First-principles data

Nb$_6$Fe$_8$Ni$_8$Si$_7$ in Fm-3m
functional: GGA-PBE
maximum site-projected spin moment: 0.320 μB

FeCoGe2 in P2_1, monoclinic
functional: GGA-PBEsol
maximum site-projected spin moment: 0.862 μB

TiBiSc2O6 in R32, rhombohedral
functional: DFT-LDA
maximum site-projected spin moment: 0.072 μB

V$_7$MnO$_{12}$F$_4$ in Amm2
functional: r2SCAN meta-GGA
maximum site-projected spin moment: 4.360 μB

Na$_2$NiBiF$_7$ in Ima2
functional: r2SCAN meta-GGA
maximum site-projected spin moment: 1.750 μB

Li$_2$IrO$_3$ (lithium iridate) in C2/m, +2% uniaxial strain along [001]
functional: GGA-PBEsol
maximum site-projected spin moment: 0.547 μB
strain energy per atom: 0.552 meV atom⁻¹
applied uniaxial stress (σ > 0 for tension): 0.802 GPa
experiment: Li2IrO3 (Fddd): ordered moment 0.47 μB (for Ir, for a moment that rotates on an ellipse, at 5.6 K, by neutron diffraction, on a powder)

CrSb$_2$F$_{12}$ in P-1
functional: rev-vdW-DF2
maximum site-projected spin moment: 3.250 μB

CoClI, two-dimensional (2D) nanosheet
functional: HSE06 hybrid DFT
maximum site-projected spin moment: 2.583 μB

K3Co2O4 in Cmcm
functional: PBE+U
maximum site-projected spin moment: 1.710 μB

Y$_3$TiO$_6$ in P-62m
functional: HSE06 hybrid DFT
maximum site-projected spin moment: 0.757 μB

Ca$_2$RuO$_4$ (dicalcium ruthenate) in I4/mmm
functional: GGA-PBE
remark: doubtful
maximum site-projected spin moment: 0.191 μB
experiment: Ca2RuO4 (Pbca): ordered moment 1.3 μB (for Ru, by neutron diffraction, on a powder)

Na$_2$CuF$_4$ in P2$_1$/c, +3% uniaxial strain along [010]
functional: GGA-PBE
maximum site-projected spin moment: 0.711 μB
strain energy per atom: 1.276 meV atom⁻¹
applied uniaxial stress (σ > 0 for tension): 1.258 GPa

V2InO4 in I41/amd
functional: r2SCAN meta-GGA
maximum site-projected spin moment: 2.180 μB

MnIn2O4 in Fd-3m
functional: DFT-LDA
maximum site-projected spin moment: 4.326 μB

CrOCl (chromium(III) oxychloride), two-dimensional (2D) nanosheet, +0.8% biaxial strain in its plane
functional: LDA (VWN)
maximum site-projected spin moment: 2.603 μB

MoVSe$_4$ in P-6m2
functional: r2SCAN+rVV10
maximum site-projected spin moment: 1.116 μB

La$_5$Co$_2$Al$_2$Sn in Cmcm
functional: GGA-PBE
maximum site-projected spin moment: 0.000 μB

ScFeO$_3$ in R-3, on the lattice of GaFeO3
functional: GGA-PBEsol
maximum site-projected spin moment: 3.904 μB
experiment: unstrained ScFeO3 (R3c): ordered moment 3.71 μB (for Fe, 5 K, neutron powder diffraction)

Ca$_2$FeNiO$_5$ in Ima2
functional: PBE+U
maximum site-projected spin moment: 4.190 μB

Ca2TiVO6 in P4/mmm, at 3 GPa
functional: HSE06 hybrid DFT
remark: doubtful
maximum site-projected spin moment: 0.773 μB

MnSeO$_4$ (manganese selenate) in Pnma
functional: LDA+U
remark: not the ground state
maximum site-projected spin moment: 4.488 μB
experiment: ordered moment 5 μB (CuSO4 type, for Mn, neutron diffraction)

LaNi$_3$B$_4$O$_{12}$ in R32
functional: HSEsol
maximum site-projected spin moment: 1.223 μB

β-copper pyrophosphate in C2/m, on the lattice of Mn2P2O7
functional: HSE06 hybrid DFT
maximum site-projected spin moment: 0.829 μB

Rb$_4$Cu$_3$CoF$_{12}$ in Amm2
functional: r2SCAN meta-GGA
maximum site-projected spin moment: 2.810 μB

NaMnF$_3$ (sodium manganese trifluoride) in Pm-3m
functional: GGA-PBE
maximum site-projected spin moment: 4.498 μB

La2RuMnO6 in Fm-3m
functional: HSE03
maximum site-projected spin moment: 2.424 μB

CoCl$_2$ (cobalt chloride) in P-3m1
functional: DFT-LDA
maximum site-projected spin moment: 2.398 μB
experiment: CoCl2 (rhombohedral, R-3m): ordered moment 3.1 μB (for Co, neutron diffraction)

Ce$_2$SnS$_5$ in Pbam, +1% biaxial strain in the (100) plane
functional: DFT-LDA
maximum site-projected spin moment: 0.615 μB
strain energy per atom: 1.813 meV atom⁻¹
average in-plane stress (tensile positive): 1.592 GPa
experiment: unstrained Ce2SnS5 (Pbam): ordered moment 1.15 μB (for Ce, in the basal plane, 1.8 K, SQUID magnetometry)

Cu$_2$MnHfS$_4$ in I-42m
functional: GGA-PBE
remark: not the ground state
maximum site-projected spin moment: 4.263 μB

Mn$_5$O$_8$ in C2/m
functional: TPSS
maximum site-projected spin moment: 3.961 μB
experiment: ordered moment 2.4 μB (for Mn, 9 K, neutron powder diffraction)

AgFeCo$_4$O$_8$ in R3m
functional: r2SCAN meta-GGA
maximum site-projected spin moment: 3.910 μB

EuGaAl$_3$ in I-4m2, +2% biaxial strain in the (001) plane
functional: GGA-PBEsol
maximum site-projected spin moment: 6.542 μB
strain energy per atom: 4.393 meV atom⁻¹
average in-plane stress (tensile positive): 1.706 GPa